When tetragonal Ba₄BiAsSb₂O₁₂ in I4/mmm, no. 139 is calculated with PBE+D3(BJ) (remark: doubtful: it includes the strain energy of another functional's geometry), the excess enthalpy over a mechanical mixture of P4/mmm Ba₂BiSbO₆ and P4/mmm Ba₂AsSbO₆ is -36.74 meV per atom.

We ran r2SCAN meta-GGA on the (110) surface of HfSnS4 in Imma (10.3 Å film) and found that its nearest-neighbor distance averaged over all atoms is 2.447 Å, its slab thickness d between the centres of the outermost atoms is 8.575 Å and its minimum interatomic distance is 2.389 Å.

When As substituting for Se (site 3 of 4) in a sheet of Ta3CrSe8 (1 in 24) is calculated with DFT (PBEsol), the work function φ is 4.95 eV.

We ran PW91 on a neutral P vacancy (site 4 of 5) in AlB4P5 in Cm (30-atom cell, from the pure elements) (remark: doubtful: it includes the strain energy of another functional's geometry) and found that its E_form is 4.97 eV.

When a neutral zinc antisite on the palladium site (ZnPd) (site 2 of 2) in hexagonal ordered Pd₃Zn₀.₅Hg₀.₅ in P-6m2, no. 187 (periodic cell with 24 atoms) is calculated with DFT (PBEsol) (remark: doubtful), the mean density of states in a window of roughly ±0.4 eV centred on EF is 0.705 states/eV per atom.

When ZrTiN2 in P4/mmm is calculated with DFT-LDA, the mean density of states in a window of roughly ±0.4 eV centred on EF is 0.419 states/eV per atom.

When hexagonal SiO₂ in P6₂22, no. 180 is calculated with DFT-LDA, the V/N is 13.6 Å3/atom. When SiO2 (P6222) is measured, the volume is 13.23 Å³/atom (diffraction).

When the (11-20) facet of trigonal ordered Sn₀.₂₅Si₀.₇₅ in P3m1, no. 156 (slab thickness 8.0 Å, H-passivated) is calculated with DFT-LDA, the E_vac − E_CBM is 3.48 eV.

When hexagonal WN in P6₃mc, no. 186 is calculated with DFT (PBE), the mean density of states in a window of roughly ±0.4 eV centred on EF is 0.676 states/eV per atom.

We ran DFT (PBEsol) on Ta in Im-3m and found that its mean density of states in a window of roughly ±0.4 eV centred on EF is 1.324 states/eV per atom.

We ran DFT (PBE) on the (100) facet of orthorhombic TiNbO₄ in Cmmm, no. 65 (slab thickness = 16.6 Å) and found that its work function φ is 4.66 eV.

When orthorhombic Pb₃ZrSn₂O₉ in Amm2, no. 38 is calculated with SCAN (remark: doubtful: it includes the strain energy of another functional's geometry), the formation energy from the elements is -2.02 eV per atom.

When a neutral nitrogen vacancy (VN) (site 1 of 3) in rhombohedral Ti₄NbN₅ in R-3m, no. 166 (periodic cell with 40 atoms) is calculated with DFT (PBEsol), the mean density of states in a window of roughly ±0.4 eV centred on EF is 0.417 states/eV per atom.

We ran r2SCAN meta-GGA on the (110) facet of orthorhombic FePtNi₂ in Pmmm, no. 47 (slab thickness = 8.4 Å) and found that its mean density of states in a window of roughly ±0.2 eV centred on EF is 0.857 states/eV per atom, its spin polarization around the Fermi energy is -60.27 % and its largest on-site spin moment is 3.266 μ_B.

We ran DFT (PBEsol) on a neutral thorium antisite on the palladium site (ThPd) in monoclinic ThPd₄Al₈ in C2/m, no. 12 (pure-element reservoirs, 26-atom supercell) and found that its E_form is 4.93 eV.

When the (001) facet of orthorhombic Pb₃Se₂Te in Immm, no. 71 (slab thickness = 6.6 Å) is calculated with DFT (PBEsol), the E_surf is 0.62 J m-2.

When LiAg3Pd2H4 in Amm2 is calculated with PET-MAD-S 1.6 (machine-learned potential), the Voigt–Reuss–Hill shear modulus is 15.55 GPa, the modulus of elasticity (Hill average) is 43.59 GPa, the highest Gamma-point phonon wavenumber of the calculated cell is 1624 cm^-1, the Poisson's ratio νH in the Hill approximation is 0.401, the polycrystalline P-wave velocity is 3.403 km/s and the speed of sound (shear waves, polycrystal) is 1.383 km/s.

When the (100) facet of monoclinic Ti₃CN₂ in C2/m, no. 12 (slab thickness = 9.0 Å) is calculated with r2SCAN meta-GGA, the work function φ is 3.57 eV.

When oxygen incorporated on the boron sublattice (OB) in monoclinic Th₃B₂C₃ in P2/m, no. 10 (sublattice concentration 1/8) is calculated with r2SCAN meta-GGA, the substitution energy is -1.72 eV.

When the (110) facet of cubic Fe₃Si in Fm-3m, no. 225 (slab thickness = 3.9 Å) is calculated with DFT-LDA, the mean density of states in a window of roughly ±0.2 eV centred on EF is 1.189 states/eV per atom, the spin polarization around the Fermi energy is -32.17 % and the largest on-site spin moment is 2.516 μ_B.

We ran r2SCAN meta-GGA on a film, in (101) orientation, of Th₂Cu (≈9 Å thick, Cu → Au substitution at the outermost Cu sites) and found that its mean density of states in a window of roughly ±0.2 eV centred on EF is 1.201 states/eV per atom.

When monoclinic In₃GaAl₂As₂Sb₄ in C2, no. 5 is calculated with DFT (PBEsol) (remark: doubtful: the cell and its end members may not have kept one structure), the excess enthalpy over a mechanical mixture of F222 In₂AlAsSb₂ and F222 Ga₂AlAsSb₂ is 3.186 meV per atom.

When a neutral Li interstitial in Sn4SiGe3 in P3m1 (32-atom cell, from the pure elements) is calculated with SCAN (remark: doubtful: it includes the strain energy of another functional's geometry), the E_form is -0.19 eV.

When rhombohedral Sc₂O₃ in R-3c, no. 167 is calculated with rigid-ion Morse (force field), the V/N is 11.7 Å3/atom. When Sc2O3 (Ia-3) is measured, the volume is 11.80 Å³/atom (diffraction).